DFT results

Compound  Symmetry  System  Theory  Magnetic moment per atom [μB/atom]  expt.
Co<sub>2</sub>AgCu<sub>3</sub>  Pm  in the Pt<sub>2</sub>AgCu<sub>3</sub> lattice  DFT (r2SCAN)  0.64  -
MnCo<sub>2</sub>Ge  Fm-3m  -  AM05  1.25  saturation moment per atom 1.278 μB (saturation magnetisation)
FeBr2  -  sheet, +2% biaxial strain in its plane  DFT (r2SCAN)  1.33  -
Fe<sub>4</sub>Co<sub>3</sub>Pt  Cmmm  -  DFT-PBEsol  2.14  -